DFT results

At the DFT-HSE06 level, Ca3CoO6 (space group C2/m) shows a computed band gap of 0.0 eV.
According to WC, Ag2ZnPbTe4 (space group I-42m) (at 1 GPa) has a computed band gap of 0.0 eV.
At the DFT-HSE06 level, Ga2PAs (space group Pmc21) shows a computed band gap of 1.7 eV. Experimentally, Ga2PAs (alloy, F-43m) has a band gap of 2.0 eV (300 K).
According to DFT-r2SCAN, CaNbP (space group P4/nmm) has a formation energy of -0.9 eV/atom.
At the DFT-PBEsol level, ZnBe4SSe4 (space group I-4m2, #119) shows a volume of 17 Å³/atom.
According to DFT-PBEsol, chalcopyrite MgSnAs2 (space group I-42d, #122) (lattice parameters set to CdSnAs2 values) has a computed band gap of 0.4 eV.
According to HISS, cobalt digermanide (CoGe2) (space group Cmce, #64) has a computed band gap of 0.0 eV. In experiments on CoGe2 (phase not stated), the band gap is 0 eV (metallic, no gap).
According to DFT-r2SCAN, Zn3STe2 (space group P63mc, #186) has a formation energy of -0.6 eV/atom.
At the DFT-PBEsol level, AgHg2InTe3Se (space group Cm, #8) shows a bulk modulus of 45 GPa.
At the SOGGA level, Cd2Hg4STe5 (space group P3m1, #156) shows a shear modulus (Hill average) of 13.70 GPa, a Young's modulus (Hill average) of 37.29 GPa, an elastic constant C11 of 66.98 GPa, an elastic constant C12 of 35.11 GPa, an elastic constant C13 of 30.93 GPa and an elastic constant C33 of 73.33 GPa.
At the rVV10 level, InSbSeTe2 (space group C2/m, #12) (+1% strain applied along the [010] axis) shows a lowest optical phonon at the zone centre (negative if imaginary) of 38.32 cm⁻¹.
According to PET-OMat-S (machine-learned potential), K3Na6As2P (space group Immm, #71) (+3% equibiaxial strain in (010), other strain components zero) (remark: without LO-TO splitting) has a highest zone-center phonon of 190 cm-1.
According to DFT-HSE06, Ag2ZnGeTe2Se2 (space group P1) has a computed band gap of 1.1 eV.
According to PBEsol+U, YVSe4 (space group I41/a, #88) has an electron effective mass of 1.90 m_e.
At the DFT-PBEsol level, ordered Ba0.5SrCa1.5SiCl2 (space group C2, #5) (remark: doubtful: it relaxed to a cell whose proportions differ from the given one's by over 8%) shows a volume of 29 Å³/atom.
According to LAK, CsAcSSe (space group R3m, #160) has an electron effective mass of 0.59 m_e.
According to DFT (LDA), gold monoselenide (AuSe) (space group C2/m, #12) (remark: doubtful: it relaxed to a cell whose proportions differ from the given one's by over 8%) has a volume of 21 Å³/atom. When it is measured, the volume is 23.02 Å³/atom (diffraction).
At the MACE-MPA-0 (machine-learned potential) level, YRhPt (space group Imma, #74) shows a shear modulus (Hill average) of 52.86 GPa, a Young's modulus (Hill average) of 142.0 GPa, a Poisson's ratio (Hill average) of 0.343, a longitudinal speed of sound in a polycrystal of 4.389 km/s, a transverse speed of sound in a polycrystal of 2.144 km/s and an elastic Debye temperature of 270.5 K.
At the DD-RSH-CAM level, RbNa2H2F (space group I4/mmm, #139) shows a computed band gap of 6.7 eV.
At the PET-OMat-S (machine-learned potential) level, PtPdCoNi (space group Imma) shows a bulk modulus of 176 GPa.
According to DFT (LDA), ordered In0.25Al0.75Sb (space group P3m1, #156) (remark: without LO-TO splitting) has a highest zone-center phonon of 328 cm-1.
According to DFT-HSE06, ordered Ge0.125Si0.875 (space group P3m1, #156) (lattice parameters set to SnSi7 values) has a computed band gap of 1.1 eV.
At the DFT (LDA) level, Sn3InO (space group Pm-3m, #221) (biaxially strained by +1% in the (001) plane) (remark: without LO-TO splitting) shows a highest zone-center phonon of 92 cm-1.
At the AM05 level, ordered In0.25Al0.75P0.5Sb0.5 (space group P-4m2, #115) shows a volume of 26 Å³/atom.